Computed values

## NaSnCl3 (#33)
r2SCAN+rVV10 results
volume: 25.9 Å3/atom

## TiH3 (#223)
r2SCAN results
volume: 5.7 Å3/atom

## Rb4Ga4SiBr12 (#146)
r2SCAN+rVV10 results
volume: 35.4 Å3/atom

## Cs2AgYF6 (#225)
HSE06 results
volume: 20.3 Å3/atom

## LiTlS2 (#140)
r2SCAN results
volume: 21.8 Å3/atom

## Cs3ScGe3Cl12 (#160)
r2SCAN+rVV10 results
volume: 31.5 Å3/atom

## Th3Tc2Ge3 (#63)
r2SCAN results
volume: 21.9 Å3/atom

## LiPbP (#194)
r2SCAN+rVV10 results
volume: 20.6 Å3/atom

## B2S3 (#14)
r2SCAN+rVV10 results
volume: 19.7 Å3/atom
measured: volume = 20.04 Å³/atom (diffraction)

## InF3 (#167)
r2SCAN results
volume: 14.8 Å3/atom
measured: volume = 15.19 Å³/atom (diffraction)

## In2Te3 (Cc)
r2SCAN+rVV10 results
volume: 35.9 Å3/atom
measured: In2Te3 (F-43m): volume = 35.18 Å³/atom (diffraction)

## FeRh3 (#194)
r2SCAN results
volume: 13.5 Å3/atom